Q: What does DFT (r2SCAN) give for LiBaPd intermetallic (No. 62)?
A: The B0 is 28 GPa.

Q: What does r2SCAN+rVV10 give for CsAc3Sb2Te2 (No. 166)?
A: The G-modulus is 21 GPa and the Young's modulus is 53 GPa.

Task: estimate the DFT (r2SCAN) result for the gold aluminum oxide Au5Al6O12 (No. 10).
Answer: formation energy -2.17 eV per atom

Task: estimate the r2SCAN+rVV10 result for the magnesium cadmium tin telluride Mg10Cd4SnTe16 (No. 44).
Answer: calculated energy gap 0.95 eV

Task: estimate the DFT (r2SCAN) result for Na3CuNb2Sb2O12 (P-1).
Answer: formation energy -2.10 eV per atom

Q: What does hybrid DFT (HSE06) give for KBa6TaSi6F42 (No. 148)?
A: The calculated band-gap energy (incl. SOC) is 6.85 eV.

Q: What does DFT (r2SCAN) give for PtO (P42/mmc)?
A: The average volume per atom is 12.9 Å³/atom.
Experimentally, PtO (P42/mmc) has a volume of 12.34 Å³/atom (diffraction).

Task: estimate the DFT (r2SCAN) result for CsBaHf4Sb4N2 (No. 123).
Answer: magnetization M 0.00 μB per atom

Q: What does r2SCAN+rVV10 give for BeGeSb2 (No. 122)?
A: The formation energy is 0.02 eV per atom.

Q: What does DFT (r2SCAN) give for orthorhombic perovskite CaHfO3?
A: The ε∞ (r2SCAN) is 4.08.

Task: estimate the hybrid DFT (HSE06) result for the barium hafnium oxide Ba2HfO4 (No. 139).
Answer: magnetization M 0.00 μB per atom

Q: What does DFT (r2SCAN) give for the (0001) surface of Cs2Sn2O3 (R-3m)?
A: The E_vac − E_VBM is 2.65 eV.

Task: estimate the DFT (r2SCAN) result for the palladium selenide Pd3Se2 (No. 155).
Answer: average volume per atom 18.9 Å³/atom

Q: What does r2SCAN+U give for the MoTeO6(10-2) surface (No. 4)?
A: The surface energy γ is 0.88 J/m2.

Task: estimate the r2SCAN+rVV10 result for the cadmium cobalt sulfide CdCoS2 (No. 33).
Answer: magnetization M 0.00 μB per atom

Task: estimate the DFT (r2SCAN) result for CdZn3In2Al2As4S4 (P1).
Answer: formation energy -0.69 eV per atom

Task: estimate the DFT (r2SCAN) result for NiAg4Au11 intermetallic (No. 139).
Answer: formation energy -0.02 eV per atom

Q: What does a hydrogen-like model (on r2SCAN+rVV10's band mass) give for H at an interstitial site (H_i) in Al2SbAs (No. 25) (remark: a hydrogen-like estimate)?
A: The energy of the defect's acceptor level (E_VBM = 0) is 0.03 eV and the depth of the defect's deepest level from the nearer band edge is 0.03 eV.

Task: estimate the DFT (r2SCAN) result for corundum Ir2O3.
Answer: calculated energy gap 1.26 eV

Task: estimate the DFT (r2SCAN) result for Sr2ThAs2Se (No. 164).
Answer: B0 57 GPa

Task: estimate the DFT (r2SCAN) result for CoAsTe (No. 198).
Answer: average volume per atom 17.9 Å³/atom

Task: estimate the DFT (LDA) result for ThSb3N (No. 11).
Answer: formation energy -0.83 eV per atom

Q: What does r2SCAN+rVV10 give for the scandium chromium oxide Sc2Cr3O12 (No. 42)?
A: The calculated Eg^dir is 1.90 eV.

Q: What does r2SCAN+D4 give for SiAs4Te7 (No. 164)?
A: The magnetization M is 0.00 μB per atom.

Task: estimate the DFT (r2SCAN) result for MgTi4C3N2 (No. 12).
Answer: formation energy -1.16 eV per atom

Task: estimate the DFT (r2SCAN) result for the zirconium nitride Zr17N18 (No. 166) (remark: the magnetic order is undecided).
Answer: magnetization M 0.03 μB per atom

Q: What does DFT (r2SCAN) give for the (010) surface plane of LiNiSn intermetallic (No. 59) (non-spin-polarized)?
A: The work function is 4.01 eV.

Q: What does DFT (r2SCAN) give for the (11-20) surface plane of magnesium vanadium oxide Mg17V6O32 (No. 166) (remark: may be polar)?
A: The surface energy γ is 1.59 J/m2.

Q: What does r2SCAN+U give for LaFeGe2O7 (P3221)?
A: The highest magnetic moment on any atom is 3.82 μ_B, the μ0M is 0.00 T and the E(lowest non-FM order) − E(FM) is -13 meV per magnetic atom.

Q: What does HSE06+D3 give for the bismuth indium selenide Bi3InSe6 (No. 160)?
A: The calculated Eg^dir is 0.77 eV, the calculated band-gap energy (incl. SOC) is 0.07 eV, the volumetric mass density is 7.63 g/cm3 and the energy relative to competing phases is 2 meV per atom.
In the lab, Bi1.5In0.5Se3 (alloy, R-3m) shows a band gap of 0.6 eV (film, optical).

Task: estimate the r2SCAN+rVV10 result for Ca3CO (No. 62).
Answer: magnetization M 0.00 μB per atom

Q: What does DFT (r2SCAN) give for CoPtGe2 (P21/m)?
A: The formation energy is -0.31 eV per atom.